Crystal & Symmetry & Case & Method & Remark & Result & experimental value \\
\hline
Y$_2$Ni$_2$Ga & Immm, no. 71 & (010) facet, t$_{film}$ = 13.2 Å & r2SCAN+rVV10 & - & density of states within about 0.2 eV of the Fermi level 0.762 states/eV per atom & - \\
V$_5$S$_8$ & C2/m, no. 12 & Zn$_\text{V}$ center (site 1 of 3), 1 of 10 replaced & r²SCAN & doubtful: it includes the strain energy of another functional's geometry & substitution energy 1.6 eV & - \\
V$_2$CrMn & Fm$\bar{3}$m, no. 225 & (110) facet, t$_{film}$ = 6.1 Å & HISS & - & density of states within about 0.2 eV of the Fermi level 0.535 states/eV per atom & - \\
In$_2$Se$_5$ & I4/m, no. 87 & - & BLYP+D3 & - & calculated band gap 1.4 eV & - \\
W2C3 & Imm2 & - & revTPSS & doubtful: it includes the strain energy of another functional's geometry & formation energy 0.7 eV/atom & - \\
Co & Fm-3m & - & vdW-DF-cx & - & density of states within about 0.4 eV of the Fermi level 1.185 states/eV per atom; spin polarisation near the Fermi level -65.95 %; largest spin moment on one atom 1.626 μB & Co (cubic close-packed (fcc), nanocrystalline, Fm-3m): ordered moment 1.8 μB (film, 21.6 nm, for Co, 300 K, SQUID magnetometry) \\
Rh$_3$Cu$_4$ & I4/mmm, no. 139 & - & r²SCAN & - & volume 13 Å³/atom & - \\
PtCu$_2$ & I4$_1$/amd, no. 141 & (001) facet, t$_{film}$ = 16.7 Å & GGA-PBEsol & - & surface energy 2.0 J/m2 & - \\
wolframite-type ScTaO$_4$ & - & (110) facet, t$_{film}$ = 7.3 Å & LDA & - & ionization potential 6.9 eV & - \\
Ag$_3$SbF$_{12}$ & P$\bar{1}$, no. 2 & neutral V$_\text{F}$ center (site 2 of 6), cell size N$_{atoms}$ = 32 & LDA & doubtful & net spin moment of the cell 0.287 μB; largest spin moment on one atom 0.064 μB & - \\
Ti$_4$Nb$_3$ & I4/mmm, no. 139 & (110) facet, t$_{film}$ = 6.9 Å & HISS & doubtful: it includes the strain energy of another functional's geometry & surface energy 2.2 J/m2 & - \\
Mg$_4$Pd$_5$Bi$_4$ & R3m, no. 160 & In$_\text{Mg}$ center (13-fold site), 25% In-doped & r2SCAN+SOC & - & density of states within about 0.4 eV of the Fermi level 0.325 states/eV per atom & - \\
wurtzite BP & P6$_3$mc, no. 186 & Br$_\text{P}$ center, 6.25% Br-doped & HLE17 & doubtful: the cell's symmetry or starting geometry may have kept it from a lower structure & calculated widest gap near the Fermi level 1.417 eV; calculated gap between filled and empty levels 0.144 eV & undoped BP (phase not stated): band gap 2.1 eV (approximate value) \\
TaB$_2$ & I4$_1$/amd, no. 141 & (100) facet, t$_{film}$ = 9.5 Å & GGA-PBEsol & - & density of states within about 0.2 eV of the Fermi level 0.241 states/eV per atom & - \\
CaAu$_2$GaAl & - & (100)-cut slab, ~8 Å thick, outermost Al replaced by Zn & GGA-PBEsol & - & density of states within about 0.2 eV of the Fermi level 0.540 states/eV per atom & - \\
NbMo$_2$Se$_4$Te$_2$ & - & W$_\text{Mo}$ center (next to 6 Se) in a sheet, 1 of 6 replaced & AM05 & doubtful: the cells may differ in a second way, such as a distortion that only some of them made, so their differences needn't come from the stated change & work function 5.2 eV & - \\
Na$_5$GaGe$_2$ & P2$_1$/m, no. 11 & (100) facet, t$_{film}$ = 11.1 Å & HISS & - & ionization potential 2.6 eV & - \\
La$_3$CrAlS$_7$ & P6$_3$, no. 173 & neutral La$_\text{i}$ center, cell size N$_{atoms}$ = 24 & PBEsol+DMFT & - & largest lasting moment of a d shell in the paramagnet 4.552 μB; largest instantaneous moment of a d shell 4.606 μB & - \\
Ti2InN & P63/mmc & Sn substituting for Ti, 1 in 16 & GGA-PBEsol & - & density of states within about 0.4 eV of the Fermi level 0.515 states/eV per atom & - \\
SrSeO$_4$ & I4$_1$/a, no. 88 & - & HSE & - & calculated band gap 5.9 eV & - \\
SrCuTiH$_6$ & F$\bar{4}$3m, no. 216 & neutral V$_\text{Cu}$ center, cell size N$_{atoms}$ = 36 & GGA-PBEsol & - & mean outward shift of the defect site's first shell of neighbours 0.087 Å; largest shift of a host atom 0.150 Å & - \\
In$_6$GaSb$_7$ & C2/m, no. 12 & - & r2SCAN+D4 & - & density of states within about 0.4 eV of the Fermi level 0.550 states/eV per atom & - \\
ScBiSb$_2$Se$_6$ & - & neutral V$_\text{Sb}$ center (6-fold site) in a sheet, cell size N$_{atoms}$ = 20 & r2SCAN+rVV10 & - & calculated widest gap near the Fermi level 1.017 eV; calculated gap between filled and empty levels 0.000 eV & - \\
ordered Mg$_{0.25}$Zn$_{0.75}$S$_{0.875}$Se$_{0.125}$ & Cm, no. 8 & - & vdW-DF3-opt2 & - & calculated widest gap near the Fermi level 1.891 eV; calculated gap between filled and empty levels 1.891 eV & - \\